Task: estimate the r2SCAN result for V2W (P-3m1).
Answer: volume 14.2 Å³ per atom

When B2CaO4 (Pccn) is measured, the volume is 10.35 Å³/atom (diffraction).
Q: What does r2SCAN give for B2CaO4 (I422)?
A: The volume is 12.2 Å³ per atom.

Measurements on B2Re (P63/mmc) find a volume of 9.08 Å³/atom (diffraction).
Q: What does r2SCAN give for B2Re (R-3m)?
A: The volume is 9.1 Å³ per atom.

Q: What does r2SCAN+U+rVV10 give for Mn23O50V2 (C2/m)?
A: The volume is 10.5 Å³ per atom.

Task: estimate the r2SCAN+rVV10 result for AlF2H5N2 (Pc).
Answer: volume 7.1 Å³ per atom

Q: What does r2SCAN give for LaP5 (P2_1/m)?
A: The volume is 21.9 Å³ per atom.

Task: estimate the r2SCAN result for Ta2Cu2CS2 (P-3m1).
Answer: volume 14.2 Å³ per atom

Q: What does r2SCAN give for As3GeN4Sr12 (Im-3)?
A: The volume is 26.6 Å³ per atom.